Computed values

selenium (space group No. 148) by r²SCAN+D3(BJ) → computed lowest direct bandgap 1.699 eV; vs expt.: Se (P3221): smallest direct gap 1.95 eV (at an unstated temperature)
In2GaN3 (indium gallium nitride) (space group No. 8), [001] axis strained uniaxially by -1.2% by GGA-PBE (remark: doubtful: the gap is so narrow that the bands may be crossed or inverted) → computed lowest direct bandgap 0.107 eV
HfZrO4 (space group P-4m2), +2.4% uniaxial strain along [001] by GW (G₀W₀@PBE) → computed lowest direct bandgap 6.060 eV
ordered Sr0.5Ba0.5ZrO3 (space group No. 123) by GGA-PBE → computed lowest direct bandgap 3.274 eV
zirconium diselenide (space group No. 14) by GGA-PBEsol → computed lowest direct bandgap 0.531 eV; vs expt.: ZrSe2 (P-3m1): smallest direct gap 1.61 eV
HfZr3O8 (space group Pm), +2.4% biaxial strain in the (001) plane by GGA-PBEsol → computed lowest direct bandgap 4.346 eV
ordered AlP0.5As0.5 (space group No. 156), [0001]–[1-100] shear strain: +3.6% by PBEsol+D3(BJ)-ATM → computed lowest direct bandgap 1.850 eV
AlBN2 (space group No. 156) by GW (G₀W₀@PBE) → computed lowest direct bandgap 6.330 eV
baddeleyite-type titanium dioxide (space group No. 14) by DFT-LDA → computed lowest direct bandgap 2.284 eV; vs expt.: TiO2 (anatase, I41/amd): smallest direct gap 3.98 eV (experiment quoted from earlier work)
GaAlB2N4 (space group Cm), -3% biaxial strain in the (100) plane, other dimensions held by GGA-PBEsol → computed lowest direct bandgap 3.981 eV
K2RbBiBr6 (space group Fm-3m), on the lattice of K2RbBiI6 by r²SCAN → computed lowest direct bandgap 3.795 eV
ordered SnS1.25Se0.75 (space group No. 156), under biaxial strain of +2% in the (0001) plane by HSE03 → computed lowest direct bandgap 1.256 eV; vs expt.: unstrained SnS1.25Se0.75 (alloy, P-3m1): optical gap 1.71 eV (300 K, piezoreflectance)
InGaAlN3 (indium gallium aluminum nitride) (space group No. 156), under biaxial strain of +2.25% in the (0001) plane by GW (G₀W₀@PBE) → computed lowest direct bandgap 1.406 eV
ordered Mg0.5Zn0.5O (space group No. 160), under biaxial strain of -1.2% in the (0001) plane by PBE0@PBE → computed lowest direct bandgap 4.217 eV; vs expt.: Mg0.5Zn0.5O (alloy, P63mc): band gap 4.5 eV (film)
ordered SnBr0.5I1.5 (space group No. 156) by HSE06@PBE → computed lowest direct bandgap 2.277 eV
ordered Ga1.5Al0.5O3 (space group No. 8), [100]–[010] shear strain: +1.5% by GGA-PBE → computed lowest direct bandgap 2.470 eV; vs expt.: Ga1.5Al0.5O3 (alloy, monoclinic beta, C2/m): band gap 5.15 eV (film, XPS energy loss onset)
Sc2InN3 (scandium indium nitride) (space group No. 12), [010]–[001] shear strain: +3.6% by HSE → computed lowest direct bandgap 2.920 eV
K2Zn6O7 (potassium zinc oxide) (space group No. 136), under biaxial strain of -2.4% in the (001) plane by HSE06@PBE → computed lowest direct bandgap 2.663 eV
2H-WSe2 (space group P63/mmc), -2% biaxial strain in the (0001) plane by GFN1-xTB (tight binding) → computed lowest direct bandgap 2.004 eV; vs expt.: unstrained WSe2 (2H, P63/mmc): smallest direct gap 1.73 eV
LaTaO4 (space group Cmmm) by HSE → computed lowest direct bandgap 4.272 eV
3R-molybdenum disulphide, under uniaxial strain of +3.6% in the [11-20] direction, other dimensions fixed by PBE+D3(BJ) → computed lowest direct bandgap 1.567 eV
ordered Al0.5Ga0.5P0.75As0.25 (space group No. 6) by GGA-PBE → computed lowest direct bandgap 1.376 eV
YScGa6N8 (yttrium scandium gallium nitride) (space group No. 12) by PBE0+D3(BJ) → computed lowest direct bandgap 1.941 eV
tantala (space group No. 65) by GGA-PBE → computed lowest direct bandgap 2.829 eV; vs expt.: Ta2O5 (Amm2): band gap 4.0 eV (powder, diffuse reflectance)
ScNbO4 (space group P-4m2), at 4 GPa by GW (G₀W₀@PBE) → computed lowest direct bandgap 3.157 eV; vs expt.: ScNbO4 (monoclinic wolframite-type, P2/c) at ambient pressure: band gap 4.8 eV (powder, UV-vis diffuse reflectance)
YLuO3 (yttrium lutetium oxide) (space group No. 11) by GGA-PBE → computed lowest direct bandgap 4.560 eV
ordered AlTe0.5Se0.25S0.25 (space group No. 156), cell parameters taken from Ga4Te2SeS by HSE06@PBE → computed lowest direct bandgap 1.624 eV
lanthanum yttrium oxide (space group No. 164), [11-20]–[1-100] shear strain: +3.38% by DFT-LDA → computed lowest direct bandgap 3.654 eV
diamond cubic Si (space group Fd-3m) by GGA-PBE → computed lowest direct bandgap 2.549 eV; vs expt.: smallest direct gap 3.5 eV (298 K, at zone centre)
4H-zinc sulphide (space group No. 186), under biaxial strain of +1% in the (0001) plane by HSE06@PBE → computed lowest direct bandgap 3.523 eV; vs expt.: unstrained ZnS (4H, P63mc): band gap 3.85 eV
BaPbZr2O6 (barium lead zirconium oxide) (space group No. 38), under biaxial strain of +4.5% in the (001) plane by PBE0@PBE → computed lowest direct bandgap 5.611 eV
InB5N6 (space group No. 155) by HSE06@PBE → computed lowest direct bandgap 4.593 eV